Simulation summary

Formula	Symmetry	System	Theory	Remark	Result	lab value
iridium ditelluride (IrTe2)	C2/m	-	DFT (PBEsol)	-	volume 23.8 Å³/atom	IrTe2 (C2): volume = 23.77 Å³/atom (100 K, diffraction)
calcium cyanamide (CaCN2)	R-3m	neutral Cu at an interstitial site, 52-atom simulation cell, with respect to the elemental phases	DFT (PBE)	doubtful: it includes the strain energy of another functional's geometry	energy of formation 3.77 eV	-
Ag-Cu-Al compound AgCuAl3	P3m1	-	EAM (force field)	-	lowest optical phonon frequency at Γ (imaginary shown as negative) 83.81 1/cm	-
ordered MoS1.5Se0.5	P21/m	two-dimensional structure, 2-layer stack	optB88-vdW	-	harmonic mean of the directional hole effective masses 1.396 m_e	-
ordered Sc0.6Al0.4N	I4/mmm	(110) face, 8.7 Å thin film	DFT (PBEsol)	-	calculated E_g (direct) 0.845 eV	-
ordered AlAs0.5Sb0.5	R3m	neutral As vacancy, 28-atom simulation cell	SCAN	-	calculated largest energy gap near the Fermi level 0.359 eV; calculated gap between the highest occupied and lowest unoccupied levels 0.000 eV	-
B4N3P	R-3m	sheet, 3 layers	PBE+D3(BJ)	-	calculated E_g (direct) 2.918 eV	-
ordered Hf0.5Ti0.5O2	P21212	(010) face, 10.1 Å thin film	DFT (PBEsol)	-	E_vac − E_VBM 6.79 eV	-
wurtzite indium antimonide	P63mc	(10-10) face, 15.9 Å thin film	DFT (LDA)	doubtful: it includes the strain energy of another functional's geometry	surface energy 0.44 J/m²	-
Ni2CuIn	P-6m2	-	DFT (LDA)	-	calculated E_gap 0.00 eV	-
HO2Sc	Cmc21	two-dimensional structure, 2-layer stack	r2SCAN+D3(BJ)	-	E_vac − E_VBM 5.57 eV	-
chalcopyrite lithium indium telluride	-	-	AM05	-	calculated largest energy gap near the Fermi level 1.572 eV; calculated gap between the highest occupied and lowest unoccupied levels 1.572 eV	band gap = 1.46 eV (chalcopyrite)
silicon ditelluride (SiTe2)	I-42d	-	SevenNet-l3i5 (machine-learned potential)	-	formation energy per atom -0.06 eV per atom	-
Ta4Nb2CN5	Pm	neutral Nb vacancy (6-fold site), 24-atom cell, from the pure elements	revPBE	doubtful: it includes the strain energy of another functional's geometry	energy of formation 5.82 eV	-
ordered CdSe0.75S0.25	P-43m	-	DFT (PBE)	-	density ρ 5.171 g/cm³; average nearest-neighbor distance ⟨d_NN⟩ 2.624 Å; cell parameter a 6.134 Å; mean nearest-neighbour (NN) distance of sulfur for a coordination number of 4 2.592 Å; mean nearest-neighbour (NN) distance of selenium for a coordination number of 4 2.678 Å	-
LuNbO8TaY	P2	-	DFT (r2SCAN)	-	electron effective mass 3.86 m_e	-
hexagonal close-packed technetium	-	-	DFT (PBE)	doubtful	average Fermi velocity 4.969 10⁵ m/s	-
MnRh	Pm-3m	-	DFT (LDA)	-	density of states within about 0.2 eV of the Fermi energy 0.789 states/eV per atom; average Fermi velocity 4.330 10⁵ m/s; spin polarization around the Fermi energy 64.76 %; largest single-site spin moment (m_max) 3.195 μB	MnRh (tetragonal CuAu (L1_0) type, P4/mmm): ordered moment = 2.3 μB (for Mn, 77 K, neutron diffraction)
Heusler AlRu2Ti	Fm-3m	neutral Al vacancy, 32-atom simulation cell, with respect to the elemental phases	SCAN	doubtful: it includes the strain energy of another functional's geometry	energy of formation 5.55 eV	-
Bi3Se2Te	P3m1	-	GFN1-xTB (tight binding)	-	elastic modulus C44 23.92 GPa; ν_VRH 0.373	-
scandium aluminum indium oxide (Sc2Al5InO12)	R3	-	DFT (PBE)	doubtful: it includes the strain energy of another functional's geometry	formation energy per atom -2.88 eV per atom	-
S3SeSnTi	P3m1	neutral S vacancy (site 2 of 3), 24-atom simulation cell, +1.6% equibiaxial strain parallel to (0001)	PBE+D3(BJ)	-	mean radial displacement of the defect's first coordination shell (positive outward) 0.303 Å; maximum host-atom displacement Δr_max 0.306 Å	-
AsGa2In2PSb2	P1	-	hybrid DFT (HSE06)	doubtful: it includes the strain energy of another functional's geometry	enthalpy of mixing ΔH_mix from the C2 end members In2Ga2PAs3 and In2Ga2PSb3 4.171 meV/atom	-
chromium silicon telluride (CrSiTe3)	R-3	two-dimensional structure, 2-layer stack	PBE+D3(BJ)	-	average nearest-neighbor distance ⟨d_NN⟩ 2.520 Å; vertical distance between the top and bottom atoms 10.13 Å; average spacing between neighboring layers 6.684 Å	-